First-principles data

LAK run on Ag5SbS4 [Cmc21] finished: volume = 23.5 Å³ per atom [lab value: volume 21.06 Å³/atom (diffraction)]